First-principles data

With DFT (PBEsol), we obtain for ZnTe (P6₄22) (ε_biax = -2.4% in the (112̄0) plane) an E_strained − E_unstrained of 9.956 meV per atom and a half-trace of the in-plane stress tensor (compression negative) of -2.596 GPa. With SCAN0, we obtain for KAgSnF6 (P312) a calculated energy band gap of 5.45 eV. Calculations on Ag₃Au (P6₃/mmc) with hybrid DFT (HSE06) yield a calculated energy band gap of 0.00 eV. Calculations on ScTlS₂ (R3̄m) with TPSS yield a calculated energy band gap of 0.82 eV. Experimentally, ScTlS2 (P63/mmc) has a band gap of 1.51 eV (optical). Calculations on ordered RbCl₀.₂₅Br₀.₇₅ (Pm3̄m) with DFT (PBEsol) yield an elastic stiffness constant C44 of 4.23 GPa, a Hill-averaged Poisson ratio of 0.285, a longitudinal wave speed cL in a polycrystal of 2.704 km s⁻¹, a vt (polycrystal) of 1.483 km s⁻¹ and a ΘD (elastic) of 145.2 K. With hybrid DFT (HSE06), we obtain for Y2NiSi (Amm2) a formation energy from the elements of -0.70 eV/atom. With PET-OMat-S (machine-learned potential), we obtain for SnCdSe₂ (P4̄m2) (remark: without LO-TO splitting) a highest Γ-point phonon frequency of 169 cm-1. Calculations on YGa₂AlN₄ (Pmm2) with SevenNet-0 (machine-learned potential) yield a formation energy from the elements of -0.88 eV/atom. Calculations on Hg2Cd2Se3Te (Pm) with DFT (r2SCAN) yield a bulk modulus K of 47 GPa. With optB86b-vdW, we obtain for La₂PdCuAl₄ (Amm2) (remark: doubtful: it includes the strain energy of another functional's geometry) a formation energy from the elements of -0.58 eV/atom. With DFT-LDA, we obtain for VTl2F4 (I4/mmm) a D(E) averaged from about 0.2 eV below to about 0.2 eV above EF of 0.540 states/eV per atom, a near-EF spin polarization of 70.63 % and a largest local magnetic moment (spin contribution) of 2.310 μ_B. With DFT (PBEsol), we obtain for Y2CuGa (Fm-3m) a formation energy from the elements of -0.43 eV/atom. Calculations on Al₄CO₄ (Cmc2₁) (ε_biax = -0.5% in the (001) plane) with MS-PBEl yield a calculated direct gap Eg,dir of 4.460 eV. With rev-vdW-DF2, we obtain for TiSnPtSe₆ (P3m1) a calculated energy band gap of 0.00 eV. With PBEsol+SOC, we obtain for Mn₆InGaC₂ (Fm3̄m) a total magnetic moment per atom of 1.56 μB/atom. Calculations on ordered Si₀.₅Ge₀.₂₅Sn₀.₂₅ (Cm) (uniaxial strain ε = -1.5% along [010]) with DFT (r2SCAN) (remark: doubtful: the gap is so narrow that the bands may be crossed or inverted) yield a calculated direct gap Eg,dir of 0.424 eV. With DFT (PBEsol), we obtain for CsRbCa₂As₂ (P4mm) an atomic volume of 35.0 Å³/atom. With hybrid DFT (HSE06), we obtain for TiTa₂V₃N₆ (P3m1) a D(E) averaged from about 0.4 eV below to about 0.4 eV above EF of 0.202 states/eV per atom. Calculations on ZnSeF (C2) (ε_biax = +0.8% in the (001) plane) with hybrid DFT (HSE06) yield a longest F bond length in the first coordination shell of 1.943 Å and a strain along the (001) plane normal of -0.315 %. With DFT (PBEsol), we obtain for CoB (P6̄m2) (cell parameters taken from RuB) (remark: without LO-TO splitting) a highest Γ-point phonon frequency of 366 cm-1. Calculations on FrYS2 (P63/mmc) with DFT (r2SCAN) (remark: without LO-TO splitting) yield a highest Γ-point phonon frequency of 306 cm-1. Calculations on half-Heusler HfIrSb with DFT-LDA (remark: without LO-TO splitting) yield a highest Γ-point phonon frequency of 188 cm-1. With DFT (PBEsol), we obtain for ScIn₂N₃ (Imm2) a calculated energy band gap of 1.07 eV. Calculations on CaO₂ (Cmcm) with DFT (r2SCAN) yield a lowest Γ-point phonon frequency excluding acoustic modes (imaginary reported as negative) of -31.35 cm-1. With DFT (r2SCAN), we obtain for NbRu₅Al₄ (P4/mmm) a phonon-limited in-plane resistivity ρab at room temperature of 10.57 micro-ohm cm, a phonon contribution to the c-axis resistivity at room temperature of 29.92 micro-ohm cm, a total EPC strength λ of 0.351 and an electron mean free path at room temperature of 9.882 nm. With evGW@r2SCAN, we obtain for Sn2PtS4Se2 (C2/m) (-0.5% biaxial strain in the (100) plane) a calculated direct gap Eg,dir of 2.232 eV. Calculations on Nb₂Co (I4/mcm) ((110)-plane biaxial strain: +3%, cell clamped out of plane) with DFT (PBEsol) yield a lowest Γ-point phonon frequency excluding acoustic modes (imaginary reported as negative) of 123.3 cm-1. With hybrid DFT (HSE06), we obtain for V₅Cu (Cmmm) a D(E) averaged from about 0.2 eV below to about 0.2 eV above EF of 0.668 states/eV per atom. Calculations on beta-CoGa ((111)-plane biaxial strain: +3%, cell clamped out of plane) with DFT-LDA yield a D(E) averaged from about 0.2 eV below to about 0.2 eV above EF of 0.745 states/eV per atom, a Fermi velocity averaged over the Fermi surface of 2.631 10⁵ m/s, an E_strained − E_unstrained of 29.39 meV per atom and a half-trace of the in-plane stress tensor (compression negative) of 13.26 GPa. Calculations on NaLiTiF₆ (P312) with RPA@r2SCAN yield a formation energy from the elements of -3.32 eV/atom. With DFT (PBEsol), we obtain for Ca₂CN₂I₂ (C2/m) an atomic volume of 25.2 Å³/atom. With DFT (PBEsol), we obtain for CsNa₂P (Pmmn) a lowest Γ-point phonon frequency excluding acoustic modes (imaginary reported as negative) of 41.48 cm-1.